DFT results

| crystal | space group | system | measured | method | remark | result |
|---|---|---|---|---|---|---|
| FeB-type CuY | Pnma | (001)-oriented surface | - | DFT (r2SCAN) | - | E_vac − EF 3.14 eV |
| SnScO₂ | R3̄m | neutral V_O defect | - | DFT (r2SCAN) | - | net moment change per monovacancy (ΔM_vac) 0.00 Bohr magnetons |
| Co₃₂Ge₈Si₂₄H | Cm | spin-restricted | - | DFT (r2SCAN) | - | formation energy per atom -0.28 eV per atom |
| orthorhombic Sb2Se3 | Pnma | - | formation enthalpy = -128 kJ/mol (at 298.15 K, by direct synthesis calorimetry) | r2SCAN+rVV10 | - | formation energy per atom -0.29 eV per atom |
| Pd₅LaP₂ | Immm | (121)-oriented surface | - | DFT (r2SCAN) | - | γ_surf 1.10 J m⁻² |
| AgHgVO4 | C2 | - | - | DFT (r2SCAN) | - | net spin moment 0.00 μB/atom |
| Al₂Rh₂La | P4/nmm | - | - | DFT (r2SCAN) | - | shear modulus 35 GPa; Young's modulus (Y) 95 GPa |
| Al₂InP₃ | Cc | - | - | HSE06 with spin-orbit coupling where it matters, at 300 K | - | hole density-of-states effective mass (HSE06) 1.06 m_0 |
| Sb₂Te₃ (antimony(III) telluride) | R3̄m | - | - | the study of doping limits (r2SCAN+rVV10, against HSE06's band edges) | - | p-type pinning level E_pin − E_VBM -0.54 eV; n-type doping limit below the CBM 0.21 eV |
| Sn₃Nb₁₂Ti | Pmmm | - | - | DFT (r2SCAN) | - | crystal density 8.53 g/cm³; ΔE vs. competing phases -5 meV/atom; E_coh per atom 5.89 eV per atom; density of states at the Fermi energy 1.10 per eV per atom |
| TaLaCa₂O₆ | Pc | - | - | DFT (r2SCAN) | - | average volume per atom 13.6 A^3/atom |
| alpha-quartz silicon dioxide | - | - | SiO2 (P42/mnm): optical gap = 8.75 eV (single crystal, 290 K, optical absorption threshold) | hybrid DFT (HSE06) | - | calculated minimum direct energy gap 8.08 eV |
| AgPdHf₄ | P4/mmm | - | - | r2SCAN+rVV10 | - | net spin moment 0.00 μB/atom |
| InMg₂CuS₄ | I4̄2m | - | - | r2SCAN+rVV10 | - | net spin moment 0.00 μB/atom |
| SrTcO3 | Pnma | - | - | DFT (r2SCAN) | - | crystal density 6.27 g/cm³; ΔE vs. competing phases -61 meV/atom; E_coh per atom 5.74 eV per atom |
| Mg24Ni7MnO32 | Pm-3m | - | - | r2SCAN+U | - | formation energy per atom -2.63 eV per atom |
| Al₂Zn₃Ag₄ | P1̄ | (121̄)-oriented surface | - | r2SCAN+rVV10 | - | γ_surf 1.22 J m⁻² |
| FeHf | Pm3̄m | - | - | DFT (r2SCAN) | - | net spin moment 0.00 μB/atom |
| CuNb₄Si | P4/mcc | - | - | DFT (r2SCAN) | - | net spin moment 0.00 μB/atom |
| SnRh₄La₂Sb₃ | P4̄m2 | - | - | r2SCAN+rVV10 | the magnetic order is undecided | largest site-resolved magnetic moment 0.37 Bohr magnetons; saturation magnetization 0.04 T; unsigned degree of spin polarisation at EF 10 %; min(E_non-FM) − EFM 1 meV per magnetic atom |
| B1 lanthanum monoselenide | - | - | cohesive energy = 1062 kJ/mol (extrapolated to 0 K from high temperature, Knudsen effusion mass spectrometry) | r2SCAN+rVV10 | - | crystal density 6.44 g/cm³; ΔE vs. competing phases -128 meV/atom; E_coh per atom 5.74 eV per atom; density of states at the Fermi energy 0.62 per eV per atom |
| Ba₃MgNb₂O₉ (barium magnesium niobate) | P6₃/mmc | - | - | G0W0 with spin-orbit coupling | - | calculated bandgap energy 5.14 eV |
| Cu₂V₂O₇ (copper(II) pyrovanadate) | Fdd2 | - | band gap = 2.13 eV (powder, diffuse reflectance) | DFT (r2SCAN) | - | calculated bandgap energy 1.38 eV |
| WC-type tantalum mononitride | - | dilute Mo dopant | - | DFT (PBEsol) | - | heat of solution of molybdenum on the tantalum sublattice -0.23 eV; enthalpy of solution of Mo substituting for Ta at the solubility limit -0.03 eV; ΔV per Mo-for-Ta substitution -1.7 Å³ |